Simulation summary

Calculations on Ga5 O14 Si1 Y3 in P3, No. 143 with r2SCAN yield an electrons per atom (filled shells, Y 4d) of 1.1, a band centre from the valence band top (filled shells, Y 4d) of -2.57 eV, an electrons per atom (filled shells, Ga 4s) of 0.5, a band centre from the valence band top (filled shells, Ga 4s) of -5.19 eV, an electrons per atom (filled shells, Ga 4p) of 0.7 and a band centre from the valence band top (filled shells, Ga 4p) of -3.20 eV.
With r2SCAN, we obtain for Au2 Cu2 Si1 in Fmm2, No. 42 an energy of formation of 0.0 eV per atom.
With HSE06, we obtain for Fe3 N2 in Pbcm, No. 57 a theoretical band gap of 0.6 eV.
Calculations on sodium in P6₃/mmc, No. 194 with r2SCAN yield a volume of 38 Å³ per atom. Measurements on it find a volume of 37.81 Å³/atom (5 K, diffraction).
With HSE06, we obtain for Ag1 Au1 Nb2 Se4 in P3̄m1, No. 164 a theoretical band gap of 0.0 eV.
Calculations on In3 La1 S6 in P2₁/m, No. 11 with HSE06 yield a theoretical least direct gap of 1.97 eV and a theoretical band gap with spin-orbit coupling of 1.92 eV.
Calculations on Ni1 Si1 Zr1 in P2₁/m, No. 11 with r2SCAN yield a states at the Fermi level per eV per atom of its element (Zr 4d) of 0.48, a states at the Fermi level per eV per atom of its element (Ni 3d) of 0.32 and a states at the Fermi level per eV per atom of its element (Si 3p) of 0.11.
Calculations on Ge1 In5 Y2 in Pmmm, No. 47 with r2SCAN (remark: metallic, and in good metals electrons carry most of the heat) yield a bulk over shear modulus of 2.73, a longitudinal sound speed of 3.60 km/s, a transverse sound speed of 1.79 km/s, a mean sound speed of 2.01 km/s, a Debye temperature of 208 K and a minimum lattice thermal conductivity of 0.48 W/(m K).
With r2SCAN, we obtain for Cu1 Mg2 Pt1 in Fm3̄m, No. 225 a unscreened plasma energy of free electrons of 7.77 eV, a lowest plasmon of 14.65 eV, a plasmonic quality −ε1/ε2 at 633 nm of 1.4, a sunlight absorbed by an opaque piece of 21 %, a daylight through a 10 nm film of 32 % and a mean interband ε2 from 800 to 2500 nm of 31.
With r2SCAN+rVV10, we obtain for Ca2 P1 Sb2 Sc2 in I4/mmm, No. 139 an elastic constant (C11) of 146 GPa, an elastic constant (C12) of 15.7 GPa, an elastic constant (C13) of 17.4 GPa, an elastic constant (C33) of 126 GPa, an elastic constant (C44) of 20.6 GPa and an elastic constant (C66) of 26.2 GPa.
With r2SCAN, we obtain for Ce1 Mn1 Ni4 in F4̄3m, No. 216 (remark: metallic, and in good metals electrons carry most of the heat) a bulk over shear modulus of 2.31, a longitudinal sound speed of 5.17 km/s, a transverse sound speed of 2.71 km/s, a mean sound speed of 3.03 km/s, a Debye temperature of 377 K and a minimum lattice thermal conductivity of 1.0 W/(m K).
With r2SCAN+rVV10, we obtain for Cu2O(SeO3)2 in Pba2 a hole density of states mass of 8.9 m_e, an effective density of valence states at 300 K of 6.7e+20 per cm³ and a distance to the next valence band of 0.00 eV.
Calculations on Co1 Pt1 S4 in C2/m, No. 12 with r2SCAN+rVV10 yield a states at Fermi level with spin-orbit coupling of 0.25 per eV per atom and a cohesive energy with spin-orbit coupling of 4.18 eV/atom.
Calculations on La4 Pd1 Rh3 in Pmm2, No. 25 with r2SCAN yield a mean Bader charge (La) of 1.31 e, a mean Bader charge (Rh) of -1.34 e and a mean Bader charge (Pd) of -1.23 e.
Calculations on Ga1 Ir1 S1 in Pmn2₁, No. 31 with r2SCAN yield a bulk over shear modulus of 1.59, a longitudinal sound speed of 5.12 km/s, a transverse sound speed of 3.00 km/s, a mean sound speed of 3.33 km/s, a Debye temperature of 391 K and a minimum lattice thermal conductivity of 0.96 W/(m K).
Calculations on Au1 Ca2 Ga4 Ir3 in P4̄m2, No. 115 with r2SCAN yield a nearest neighbours (Ir–Ga) of 2.45 Å, a nearest neighbours (Au–Ga) of 2.55 Å and a nearest neighbours (Ca–Ir) of 3.16 Å.
Calculations on Ni16 Si7 Zr6 in Fm3̄m, No. 225 with r2SCAN yield an interband ε2 (0.5 eV) of 106, an interband ε2 (0.75 eV) of 56, an interband ε2 (1 eV) of 35, an interband ε2 (1.25 eV) of 20, an interband ε2 (1.5 eV) of 19 and an interband ε2 (2 eV) of 26.
Calculations on Ba2 S3 Se1 Ti1 in Immm, No. 71 with r2SCAN+rVV10 yield an elastic constant (C44) of 23.9 GPa, an elastic constant (C55) of 22.9 GPa and an elastic constant (C66) of 30.0 GPa.
With r2SCAN+rVV10, we obtain for Ba2 Se5 Zn1 Zr1 in Cmc2₁, No. 36 an elastic constant (C11) of 98.3 GPa, an elastic constant (C12) of 26.8 GPa, an elastic constant (C13) of 33.4 GPa, an elastic constant (C22) of 58.4 GPa, an elastic constant (C23) of 33.1 GPa and an elastic constant (C33) of 65.8 GPa.
Calculations on Ba1 Pt1 Si2 Sn1 in I4mm, No. 107 with r2SCAN yield a field gradient Vzz (Ba) of 0.93 ×10²¹ V/m², a field gradient's asymmetry (Ba) of 0.00, a quadrupole coupling size (Ba) of 5.30 MHz, a highest NQR line (Ba) of 2.65 MHz, a field gradient Vzz (Sn) of -7.11 ×10²¹ V/m² and a field gradient's asymmetry (Sn) of 0.00.
With r2SCAN+U shifted to the HSE06 gap, we obtain for Mn1 O8 Sr4 Ta1 in Cmmm, No. 65 a theoretical onset above band gap of 0.47 eV, an onset of direct absorption at 10 per μm of 4.98 eV, a direct absorption at 589 nm of 0.00 per μm and an efficiency of an ideal solar cell 0.5 μm thick by direct absorption of 3.7 %.
With r2SCAN, we obtain for Ba2 Eu2 O8 Pt1 Zn1 in Pnma, No. 62 a mean Bader basin volume (Ba) of 23.0 Å³, a mean Bader basin volume (Eu) of 14.6 Å³, a mean Bader basin volume (Zn) of 9.5 Å³, a mean Bader basin volume (Pt) of 12.1 Å³ and a mean Bader basin volume (O) of 13.0 Å³.
With r2SCAN, we obtain for Ba3AlO4F in Pnma a mean electron mass of 0.95 electron masses.
Calculations on Y12Fe5C15 in P-62m with r2SCAN yield an electrons per atom (filled shells, Y 4d) of 1.9, a band centre from the Fermi level (filled shells, Y 4d) of -3.19 eV, an electrons per atom (filled shells, Fe 3d) of 6.6, a band centre from the Fermi level (filled shells, Fe 3d) of -2.95 eV, an electrons per atom (filled shells, C 2p) of 3.3 and a band centre from the Fermi level (filled shells, C 2p) of -3.66 eV.
Calculations on Br12 K3 Rb1 Zn4 in R32, No. 155 with r2SCAN+rVV10 yield a theoretical least direct gap of 4.29 eV.
Calculations on O20 Sn7 Ti3 in Cmmm, No. 65 with HSE06 yield a theoretical least direct gap of 3.70 eV, a theoretical band gap with spin-orbit coupling of 3.71 eV and a theoretical least direct gap with spin-orbit coupling of 3.71 eV.
Calculations on fangite (Tl₃AsS₄) with r2SCAN+rVV10 yield a bulk over shear modulus of 3.50, a longitudinal sound speed of 2.24 km/s, a transverse sound speed of 1.02 km/s, a mean sound speed of 1.15 km/s, a Debye temperature of 114 K and a minimum lattice thermal conductivity of 0.26 W/(m K).
With r2SCAN, we obtain for Er3 Ni1 Si3 in C2/m, No. 12 a permittivity at 633 nm (ε1) of 6.0 and a permittivity at 633 nm (ε2) of 14.
With r2SCAN, we obtain for tin-119 Mössbauer spectra of Mg1 Pd2 Sn1 in P4/mmm, No. 123 an isomer shift against CaSnO3 or SnO2 (Sn) of 1.49 mm/s, a quadrupole splitting (Sn) of -0.68 mm/s, a field gradient Vzz (Sn) of 8.24 ×10²¹ V/m² and a field gradient's asymmetry (Sn) of 0.00.
Calculations on Np1 O6 Pu1 Rb2 in Fm3̄m, No. 225 with r2SCAN+U yield an energy of formation of -2.9 eV per atom.
Calculations on H1 Pt1 Th1 in P2₁/m, No. 11 with r2SCAN yield an energy of formation of -1.0 eV per atom.
With r2SCAN, we obtain for Ba2 N2 O11 Ti6 in Cm, No. 8 an energy of formation of -3.1 eV per atom.